First-principles data

Q: What does r²SCAN give for Zr2SiS2 (space group P4/nmm, no. 129)?
A: The calculated density is 5.11 g/cm^3, the energy above the lowest-energy combination of other phases is 59 meV/atom, the cohesive energy E_c is 5.89 eV atom⁻¹ and the Fermi-level density of states is 0.45 per eV per atom.

Task: estimate the r2SCANh result for NaAu3Ga4S8 (space group P2, no. 3).
Answer: total (electronic + ionic) dielectric constant 8.8

Task: estimate the Boltzmann equation in r2SCAN, with Ba's mass set to 87.6 result for Ba2AlTaO6 (space group Fm-3m, no. 225) (temperature: 300, grain: 20, mass of: Ba, mass: 87.6).
Answer: directionally averaged κ_L at 300 K from the r2SCAN phonon BTE with one element's mass altered 8.12 W m-1 K-1, r2SCAN Boltzmann-transport lattice thermal conductivity κ_l along the best-conducting direction at 300 K after mass substitution on one element 8.12 W m-1 K-1, lowest directional κ_L at 300 K (r2SCAN, phonon BTE, mass of one element altered) 8.12 W m-1 K-1, κ_lat anisotropy ratio (max/min) at 300 K from the r2SCAN phonon BTE with mass substitution on a single element 1.00, κ_lat (avg., isotopically pure, 300 K, r2SCAN-BTE, mass of one element modified) 8.14 W m-1 K-1 and mean relative phonon linewidth at 300 K (BTE, r2SCAN, one element's mass changed) 1.80 %

Task: estimate the r²SCAN result for MgSi2C2 (space group R-3m, no. 166).
Answer: calculated density 3.08 g/cm^3, energy above the lowest-energy combination of other phases 91 meV/atom and cohesive energy E_c 5.40 eV atom⁻¹

Q: What does r²SCAN give for a (041)-oriented Ca5Al2Sb6 surface (space group Pbam, no. 55)?
A: The workfunction is 4.22 eV.

Q: What does r²SCAN give for Fe2Pd (space group P4/mmm)?
A: The largest local moment is 3.33 μ_B, the μ_0M_s is 1.86 T, the abs(P(E_F)) is 59 % and the FM stabilisation energy against the most favourable competing order is 48 meV per magnetic atom.

Q: What does Boltzmann transport with scattering in proportion to the density of states (r2SCAN's bands fitted to HSE06's, with spin-orbit coupling) give for Cs4Zn6Ga4SnBi12 (space group I-43m, no. 217) (temperature: 600, bands: hse06)?
A: The Seebeck coefficient S at 600 K and zero doping for a scattering rate proportional to the density of states is 209 μV/K.

Q: What does r²SCAN give for Sb5Te4 (space group P-3m1, no. 164)?
A: The ρ(300 K) is 106.5 μΩ·cm.

Task: estimate the r²SCAN result for Ba2CePtO6 (space group Fm-3m).
Answer: formation energy from the elements -2.64 eV atom⁻¹

Task: estimate the r²SCAN result for In2S3 (space group R-3c, no. 167).
Answer: κ_L along the highest-κ direction at 300 K (r2SCAN, BTE) 4.45 W m-1 K-1

Q: What does Boltzmann equation in PET-MAD, on a structure that the potential relaxed and DFT didn't give for YCuO2 (space group R-3m) (temperature: 300)?
A: The mean phonon thermal conductivity κ_ph at 300 K from the Peierls-Boltzmann equation with a learned interatomic potential is 21.73 W m-1 K-1, the κ_L along the highest-κ_L direction (BTE, MLIP, 300 K) is 25.82 W m-1 K-1, the lattice contribution to the thermal conductivity at 300 K, minimized over direction (Boltzmann equation, ML interatomic potential) is 19.69 W m-1 K-1, the ratio of maximum to minimum directional lattice thermal conductivity at 300 K from the Boltzmann transport equation with a machine learning interatomic potential is 1.31, the directionally averaged lattice thermal conductivity κ_L of the isotopically pure crystal at 300 K from the phonon BTE with an ML potential is 21.94 W m-1 K-1 and the average phonon broadening relative to mode frequency at 300 K from the BTE with a machine-learning force field is 1.64 %.

Task: estimate the MPB, on r2SCAN+rVV10 with the gap of HSE06 result for CdBe2Te3 (space group Cmc21, no. 36).
Answer: shortest anomalous-dispersion wavelength λ_min of a waveguide 683 nm

Q: What does r²SCAN give for epsilon-VO(PO4) (space group Cc, no. 9)?
A: The bulk modulus B_0 is 58 GPa.

Task: estimate the r2SCAN+U result for MnSnGeO6 (space group P-31c, no. 163).
Answer: formation energy from the elements -1.90 eV atom⁻¹

Q: What does PBEsol give for LiBa3Nb2O5(BO3)2F (space group Amm2)?
A: The calculated density is 5.08 g/cm^3 and the energy above the lowest-energy combination of other phases is 43 meV/atom.

Task: estimate the r2SCAN+U result for Bi25FeO39 (space group P1, no. 1) (remark: the magnetic order is undecided).
Answer: largest local moment 3.76 μ_B, μ_0M_s 0.05 T and FM stabilisation energy against the most favourable competing order 0.0 meV per magnetic atom

Q: What does r2SCAN+U+rVV10 give for K5MnZrNbO5F6 (space group P4, no. 75)?
A: The modulus of elasticity in shear is 39 GPa and the E-modulus is 102 GPa.

Q: What does r²SCAN give for the (104) surface of Rb3Zn4As4Br (space group P4/mmm)?
A: The workfunction is 4.02 eV.

Q: What does r²SCAN give for Mn5Ti4O18 (space group P-1)?
A: The modulus of elasticity in shear is 74 GPa and the E-modulus is 195 GPa.

Q: What does r²SCAN give for Pt2SnBi (space group P-6m2, no. 187)?
A: The line resistivity at 8 nm linewidth and 300 K (square cross-section, r2SCAN) is 21.8 μΩ·cm.

Q: What does r²SCAN give for Gd2O2Te (space group I4/mmm, no. 139)?
A: The average volume per atom is 19.8 Å3/atom.
Measurements on it find a volume of 19.67 Å³/atom (diffraction).

Q: What does HSE06+D3 give for Al2BiAs (space group I-42d)?
A: The computed direct band gap is 1.49 eV, the calculated density is 5.42 g/cm^3 and the energy above the lowest-energy combination of other phases is 64 meV/atom.

Q: What does Boltzmann equation in r2SCAN give for LiAl2PS2 (space group Cmc21, no. 36)?
A: The off-diagonal fraction κ_OD/κ_L at 300 K (BTE, r2SCAN) is 0.52 %, the highest-to-lowest directional ratio of lattice thermal conductivity κ_l at 300 K obtained by solving the BTE with r2SCAN force constants is 3.79, the r2SCAN BTE phonon thermal conductivity κ_ph in the direction of poorest heat conduction at 300 K is 11.17 W m-1 K-1, the r2SCAN Boltzmann-equation mean phonon linewidth relative to frequency at 300 K is 0.70 % and the average lattice thermal conductivity at 300 K (r2SCAN) is 27.2 W m-1 K-1.

Task: estimate the r²SCAN result for YTaRu4Sn2 (space group P4/mmm, no. 123).
Answer: net magnetization 0.00 μB/atom